Calculated properties

Formula	Space group	System	experiment	Theory	Result
Rh2SnTi	I4/mmm	-	-	r²SCAN	mean atomic volume 15.5 Å³/atom
cubic dicalcium germanide	-	-	Ca2Ge (P63mc): volume 31.39 Å³/atom (diffraction)	PBE	mean atomic volume 31.2 Å³/atom
Na2Pd	I4/mcm	NSP calculation	-	PBE	ρ 3.49 g/cc; cohesive energy per atom 2.06 eV/atom; total DOS at the Fermi energy 0.30 per eV per atom
CMn3Ni	P-4m2	-	-	PBE	ΔEf 0.05 eV/atom
F2Li3NiO2	I4/mmm	-	-	r2SCAN+U	ρ 3.80 g/cc; E_compound − E_competing phases 147 meV per atom; total DOS at the Fermi energy 0.09 per eV per atom
AlZr2	I4/mmm	-	-	PBEsol	mean atomic volume 20.1 Å³/atom
La3AgSnS7	P63	-	-	r2SCANh	ΔEf -1.80 eV/atom
NpReB4	Pbam	-	-	r²SCAN	ΔEf -0.58 eV/atom
Al3La2Ni12Zn2	R32	-	-	r²SCAN	magnetization M 0.00 μ_B/atom
CdFeO2	C2/m	-	-	r2SCAN+U	magnetization M 0.00 μ_B/atom
GdSi6Th2	P6/mmm	-	-	r²SCAN	ΔEf -0.60 eV/atom
V2N3	P-3m1	-	-	HSE06	calculated bandgap 0.00 eV
InMgSc2	Fm-3m	-	-	r²SCAN	ρ 4.26 g/cc; E_compound − E_competing phases 6 meV per atom; cohesive energy per atom 3.39 eV/atom; total DOS at the Fermi energy 0.78 per eV per atom
BaGaGe	P-6m2	-	-	r²SCAN	mean atomic volume 27.7 Å³/atom
C3Ni2Ta3	I4/mmm	-	-	r²SCAN	mean atomic volume 11.2 Å³/atom
La2Si4YZr2	P21/c	-	-	r²SCAN	maximum atomic magnetic moment μ_max 0.24 μ_B; net magnetization 0.09 T; absolute DOS spin polarization at EF 1 %; min(E_non-FM) − EFM 4 meV per magnetic atom